{"compound": "intermetallic Mg2Ga2Al", "space_group": "Fdd2, #43", "method": "DFT (r2SCAN)", "formation energy per atom [eV per atom]": -0.07}
{"compound": "intermetallic Li3Al2", "space_group": "R-3m, #166", "method": "DFT (r2SCAN)", "intrinsic resistivity at 300 K [micro-ohm cm]": 10.5}
{"compound": "intermetallic Li4Hg", "space_group": "I4/m, #87", "method": "DFT (r2SCAN)", "total magnetic moment per atom [μB/atom]": 0.00}
{"compound": "Cs2TlSbBr6", "space_group": "Fm-3m, #225", "method": "DFT (r2SCAN)", "electron DOS mass [m_0]": 1.032, "minimum directional electron effective mass [m_0]": 0.309, "m*e along the heaviest axis [m_0]": 0.309, "energy separation to the next conduction band at the CBM [eV]": 0.00, "density of states effective mass of holes mdh [m_0]": 0.16, "effective hole mass mh* along the direction of smallest mass [m_0]": 0.17}
{"compound": "CaCl2", "space_group": "Pca21", "method": "r2SCAN+rVV10", "density ρ [g/cc]": 2.48, "E_coh [eV per atom]": 4.42, "measured": "CaCl2 (Pnnm): density 2.16 g/cm³ (298 K), cohesive energy 4.23 eV per atom"}
{"compound": "Rb2MgSiSe4", "space_group": "Fddd, #70", "method": "r2SCAN+rVV10", "total magnetic moment per atom [μB/atom]": 0.00}
{"compound": "intermetallic Sr4NiPd", "space_group": "Pmc21, #26", "method": "DFT-PBEsol", "density ρ [g/cc]": 4.14, "DOS at EF [per eV per atom]": 0.53}
{"compound": "titanium oxide (TiO2)", "space_group": "P-31m, #162", "method": "r2SCAN+rVV10", "energy relative to the most stable decomposition products [meV atom⁻¹]": 80}
{"compound": "InAl3(BO3)4", "space_group": "R32, #155", "method": "DD-r2SCANH with spin-orbit coupling", "difference between the lowest direct and fundamental band gaps (E_dir − Eg) in DD-r2SCANH [eV]": 0.08}
{"compound": "TiFeSb", "space_group": "F-43m", "method": "DFT-PBE", "maximum local magnetic moment [Bohr magnetons]": 1.24, "magnetization [T]": 0.21, "absolute spin polarisation at the Fermi level [%]": 74, "magnetic energy difference ΔE = E_other − EFM (lowest-energy other order) [meV per magnetic atom]": 33}
{"compound": "sodium lithium tantalum sulfide (Na5Li4Ta3S12)", "space_group": "P2/c, #13", "method": "G₀W₀@r2SCAN", "smallest vertical quasi-particle gap at the G₀W₀ level with an r²SCAN reference [eV]": 3.01, "smallest vertical gap minus band gap by single-shot GW on r2SCAN orbitals [eV]": 0.00}
{"compound": "calcium magnesium arsenide (CaMg2As2)", "space_group": "P-3m1, #164", "method": "hybrid DFT (HSE06)", "calculated bandgap energy [eV]": 1.89}
{"compound": "BaSb2Te", "space_group": "P4/mmm, #123", "system": "wavelength: 633, thickness: 10", "method": "PBEsol, for the best-conducting or the mean polarisation", "first plasmon energy Ep (best-conducting or mean polarisation) [eV]": 13.33}
{"compound": "cesium silver chloride (Cs5Ag2Cl4)", "space_group": "P4/mmm, #123", "method": "r2SCAN, for the best-conducting or the mean polarisation", "first plasmon energy Ep (best-conducting or mean polarisation) [eV]": 2.01}
{"compound": "RbTa(PO4)2", "space_group": "C2/m, #12", "method": "r2SCAN+rVV10", "average volume per atom [Å3/atom]": 15.3}
{"compound": "strontium zinc antimonide (SrZn2Sb2)", "space_group": "P-3m1, #164", "method": "hybrid DFT (HSE06)", "calculated direct gap Eg^dir [eV]": 0.33, "density ρ [g/cc]": 5.58, "energy relative to the most stable decomposition products [meV atom⁻¹]": -57, "measured": "band gap 0.27 eV (polycrystal, thermal gap from the Seebeck maximum)"}
{"compound": "barium magnesium germanide (BaMg2Ge2)", "space_group": "P4/nmm, #129", "method": "DFT (r2SCAN)", "density ρ [g/cc]": 4.44, "energy relative to the most stable decomposition products [meV atom⁻¹]": 34, "E_coh [eV per atom]": 3.17, "DOS at EF [per eV per atom]": 0.25}
{"compound": "InPo", "space_group": "Fm-3m, #225", "method": "anisotropic Eliashberg theory in PBEsol", "superconducting critical temperature Tc (anisotropic Migdal–Eliashberg) [K]": 1.6}
{"compound": "thallium copper niobium telluride (Tl2CuNbTe4)", "space_group": "C2, #5", "method": "hybrid DFT (HSE06)", "calculated direct gap Eg^dir [eV]": 1.53, "calculated band gap with SOC [eV]": 0.77}
{"compound": "SrCaSn", "space_group": "Pnma", "method": "hybrid DFT (HSE06)", "calculated direct gap Eg^dir [eV]": 0.64}
{"compound": "lanthanum palladium sulfide (LaPd3S4)", "space_group": "Pm-3n, #223", "method": "r2SCAN, quasi-harmonic to first order", "αV/3 at room temperature (r2SCAN) [ppm/°C]": 8.6, "linear thermal expansivity α averaged from 300 K to 1000 K using the r2SCAN meta-GGA [ppm/°C]": 9.3, "r2SCAN-calculated mean Grüneisen constant at room temperature": 1.39, "thermal pressure coefficient αK_T at room temperature calculated with r²SCAN [MPa/K]": 2.74}
{"compound": "lithium terbium chromium oxide (LiTbCr2O8)", "space_group": "P-4n2, #118", "method": "DFT (r2SCAN)", "static relative permittivity": 8.1}
{"compound": "vanadium molybdenum phosphide (VMo2P3)", "space_group": "P-62m, #189", "method": "phonons alone in r2SCAN, at 300 K", "electron MFP at room temperature from r²SCAN [nm]": 6.6}
{"compound": "intermetallic HfBe2", "space_group": "Fd-3m, #227", "method": "DFT (r2SCAN)", "average volume per atom [Å3/atom]": 12.9}